{"compound": "Cu2TaZr", "space_group": "P4mm", "method": "EAM (force field)", "elastic constant C44 [GPa]": 75.57}
{"compound": "MoNiO6Sr2", "space_group": "Fm-3m", "system": "shear strain of +3% between the [001] and [110] directions", "method": "DFT-PBEsol", "remark": "doubtful", "largest spin moment on one atom [μB]": 1.553, "energy relative to the unstrained cell [meV/atom]": 2.621, "measured": "unstrained MoNiO6Sr2 (I4/m): ordered moment 1.88 μB (for Ni, 20 K, neutron powder diffraction)"}
{"compound": "Ba2O6RuTi", "space_group": "P4/mmm", "method": "DFT-r2SCAN", "density of states within about 0.2 eV of the Fermi level [states/eV per atom]": 0.395}
{"compound": "ScSbSeTe2", "space_group": "R3m", "method": "DFT (LDA)", "elastic constant C33 [GPa]": 70.71, "elastic constant C44 [GPa]": 33.68, "Poisson's ratio (Hill average)": 0.238}
{"compound": "H2HgO4Sn", "space_group": "Pmc2_1", "method": "MACE-MPA-0 (machine-learned potential)", "remark": "without LO-TO splitting", "top optical phonon [cm⁻¹]": 2867}
{"compound": "NbO8Zr3", "space_group": "Pmm2", "method": "SevenNet-0 (machine-learned potential)", "energy of formation [eV per atom]": -3.07}
{"compound": "GeHfO8Si2", "space_group": "C2", "method": "SevenNet-l3i5+D3(BJ) (machine-learned potential)", "lowest optical phonon at the zone centre (negative if imaginary) [cm⁻¹]": 58.91}
{"compound": "BiNbO6Pb2", "space_group": "P4/mmm", "method": "DFT-PBEsol", "energy of formation [eV per atom]": -1.52}
{"compound": "Se3Y2", "space_group": "R-3m", "method": "PBE+D3(BJ)", "density [g/cm³]": 5.009, "mean distance to the nearest neighbour [Å]": 2.791, "lattice constant a [Å]": 4.093, "lattice constant c [Å]": 28.43, "mean distance from the Y site to its 6 nearest neighbours [Å]": 2.870, "measured": "Se3Y2 (Fddd): density 5.13 g/cm³"}
{"compound": "Ge3CO8", "space_group": "Cmmm", "method": "DFT-PBEsol", "density [g/cm³]": 5.641, "mean distance to the nearest neighbour [Å]": 1.756, "lattice constant a [Å]": 6.173, "lattice constant b [Å]": 6.245, "lattice constant c [Å]": 5.466, "mean distance from the Ge site to its 6 nearest neighbours [Å]": 1.896}
{"compound": "CaCuFe4O8", "space_group": "R3m", "method": "DFT-PBE", "volume [Å³ per atom]": 11.0}
{"compound": "TaZrPt2Te8", "space_group": "P2/m", "method": "DFT-PBEsol", "density of states within about 0.4 eV of the Fermi level [states/eV per atom]": 0.608}
{"compound": "HfO4Sn", "space_group": "P2_1/c", "system": "at the lattice parameters of HfVO4", "method": "DFT-PBEsol", "mean distance to the nearest neighbour [Å]": 2.005, "mean distance from the Sn site to its 6 nearest neighbours [Å]": 2.010}
{"compound": "Ca2GaO6V", "space_group": "P2_1/c", "method": "CHGNet 0.3.0 (machine-learned potential)", "volume [Å³ per atom]": 11.2}
{"compound": "MgN2Sn", "space_group": "P3m1", "method": "DFT (LDA)", "energy of formation [eV per atom]": -0.67}
{"compound": "CdI2", "system": "sheet, +1% biaxial strain in its plane", "method": "DFT-PBE", "calculated band gap [eV]": 2.52}
{"compound": "F6K2Si", "space_group": "Fm-3m", "system": "biaxial ε∥ = +0.5%, (111) plane", "method": "DFT (LDA)", "calculated smallest direct gap [eV]": 7.774, "measured": "unstrained F6K2Si (Fm-3m): optical gap 9.6 eV (powder, 7.3 K, exciton peak in synchrotron VUV luminescence excitation spectrum)"}
{"compound": "Si3VW2", "space_group": "Cm", "method": "DFT-r2SCAN", "density of states within about 0.2 eV of the Fermi level [states/eV per atom]": 0.464}
{"compound": "Ag2CdMg", "space_group": "P4/mmm", "method": "DFT-PBE", "remark": "doubtful", "mean Fermi velocity [10⁵ m/s]": 13.26}
{"compound": "Al4N5Y", "space_group": "I4/mmm", "method": "DFT-r2SCAN", "calculated smallest direct gap [eV]": 1.157}
{"compound": "Pb3HfF10", "space_group": "Pmmm", "method": "PET-MAD-S 1.6 (machine-learned potential)", "lowest optical phonon at the zone centre (negative if imaginary) [cm⁻¹]": -110.4}
{"compound": "VZr", "space_group": "Pm-3m", "method": "DFT-PBEsol", "remark": "not the ground state", "elastic constant C12 [GPa]": 86.28, "elastic constant C44 [GPa]": 30.62, "largest spin moment on one atom [μB]": 1.398, "Poisson's ratio (Hill average)": 0.373, "longitudinal speed of sound in a polycrystal [km/s]": 4.630, "transverse speed of sound in a polycrystal [km/s]": 2.085}
{"compound": "rutile (O2Ti)", "system": "biaxial ε∥ = -1%, (001) plane", "method": "DFT-PBEsol", "lattice constant a [Å]": 4.548, "lattice constant c [Å]": 2.963, "density [g/cm³]": 4.328, "mean distance to the nearest neighbour [Å]": 1.945, "shortest distance from O to its first shell of neighbours [Å]": 1.945, "longest distance from O to its first shell of neighbours [Å]": 1.956, "measured": "unstrained O2Ti (rutile, P42/mnm): a = 4.594, c = 2.959 Å, density 4.24 g/cm³"}
{"compound": "BaSO4", "space_group": "Cmcm", "method": "DFT-r2SCAN", "density [g/cm³]": 3.825, "mean distance to the nearest neighbour [Å]": 1.682, "lattice constant a [Å]": 7.594, "lattice constant b [Å]": 6.869, "lattice constant c [Å]": 7.768, "mean distance from the Ba site to its 8 nearest neighbours [Å]": 2.774, "measured": "BaSO4 (Pnma): density 4.49 g/cm³ (298 K)"}